Simulation summary

At the revTPSS level, Mg2Al2S5 [C2/m] shows a theoretical band gap of 2.13 eV.
According to GW (G0W0 from r2SCAN), the (1 1 0) surface plane of rock salt lithium iodide (d_slab = 6.3 Å) has a theoretical band gap of 6.03 eV. Experiment gives bulk LiI (rock salt, Fm-3m) a band gap of 6.1 eV (mostly low-temperature values).
According to HISS, KGaPo2 [I4/mcm] has a theoretical band gap of 1.13 eV.
According to HSE06, the (010) surface of YScNi2Zn [Imm2] (10.4 Å film) has a theoretical band gap of 0.00 eV.
According to rVV10, a two-dimensional crystal of thallium oxychloride [Pmmn] (3 monolayers) has a theoretical band gap of 0.57 eV.
At the HSEsol level, the (010) surface of BaCu2Te2 [Pnma] (4.4 Å film) shows a theoretical band gap of 2.02 eV.
At the GW (G0W0 from PBEsol) level, Tl2HfBr2I4 [C2/m] shows a theoretical band gap of 3.52 eV.
According to HSE06, a (001)-oriented film of YMnGe (thickness ≈ 14 Å, indices referred to the ordered cell, Ga substituted for the outermost Y) has a theoretical band gap of 0.00 eV.
At the evGW0@PBEsol level, α-sodium carbonate shows a theoretical band gap of 6.42 eV.
According to r2SCAN, the (1 1 0) surface plane of CrRh4 [I4/m] (d_slab = 12.6 Å) (remark: doubtful) has a theoretical band gap of 0.00 eV.
According to r2SCAN, the (10-11) surface of FeNi6 [R-3] (12.3 Å film) has a theoretical band gap of 0.00 eV.
At the HSE06 level, the (1 1 0) surface plane of Ge2SbTe4 [C2/m] (d_slab = 7.8 Å) shows a theoretical band gap of 0.00 eV.
According to HSE06, the (1 0 0) surface plane of KLiZnTe2 [C2/m] (d_slab = 12.0 Å) has a theoretical band gap of 2.37 eV.
According to PBEsol, CdSr3CaO5 [Cm] has a theoretical band gap of 2.49 eV.
At the HSE06+D3 level, a sheet of GaSe2 [P-1] (1 layer) shows a theoretical band gap of 1.62 eV.
According to r2SCAN, the (001) surface of Nb2Ru [I4/mmm] (14.4 Å film) has a theoretical band gap of 0.00 eV.
According to HSE06, the (1 1 0) surface plane of Ir4CoAl5 [P4/mmm] (d_slab = 4.2 Å) has a theoretical band gap of 0.00 eV.
According to WC, La2AsBi [C2/m] has a theoretical band gap of 0.00 eV.
According to optB88-vdW, Nb6FeAs2 [P-62m] has a theoretical band gap of 0.00 eV.
According to r2SCAN, the (10-10) surface plane of Rb2NaRhCl6 [P-3m1] (d_slab = 12.0 Å) has a theoretical band gap of 2.15 eV.
At the HSE06+D3 level, SrBi2O4 [R-3m] shows a theoretical band gap of 3.31 eV.
At the HSE06 level, the (10-11) surface plane of zinc metagermanate ilmenite (d_slab = 4.1 Å) shows a theoretical band gap of 3.90 eV.
At the HSE06 level, the (010) surface of AgInSe2 [Pna21] (12.8 Å film) shows a theoretical band gap of 1.68 eV. Measurements on bulk AgInSe2 (I-42d) find a band gap of 1.18 eV.
At the HSE06 level, the (11-20) surface plane of CaCu2Al [R3m] (d_slab = 10.4 Å) shows a theoretical band gap of 0.00 eV.
According to HSE06, the (1 0 0) surface plane of LaIrAl3 [I4mm] (d_slab = 8.6 Å) has a theoretical band gap of 0.00 eV.
According to PBEsol, the (10-10) surface of Sr6Pt2Pd [P-31m] (12.7 Å film) has a theoretical band gap of 0.00 eV.
At the LDA level, a two-dimensional crystal of ZrNiBi [Cmcm] (2 monolayers) shows a theoretical band gap of 0.00 eV.
At the HISS level, the (0 0 1) surface plane of YCo2In [Pmma] (d_slab = 21.2 Å) shows a theoretical band gap of 0.00 eV.
At the r2SCAN level, BeFeSi [I4mm] shows a theoretical band gap of 0.59 eV.
According to HSE06, the (11-20) surface of MgSc2Au4In [R-3m] (11.7 Å film) has a theoretical band gap of 0.00 eV.
According to PBEsol, strontium yttrium tantalate [I4/m] has a theoretical band gap of 3.85 eV. In experiments on Sr2YTaO6 (P21/c), the band gap is 4.7 eV (powder, diffuse reflectance).
According to HSE06, the (0 1 0) surface plane of PbSn5Te6 [C2/m] (d_slab = 20.1 Å) has a theoretical band gap of 0.35 eV.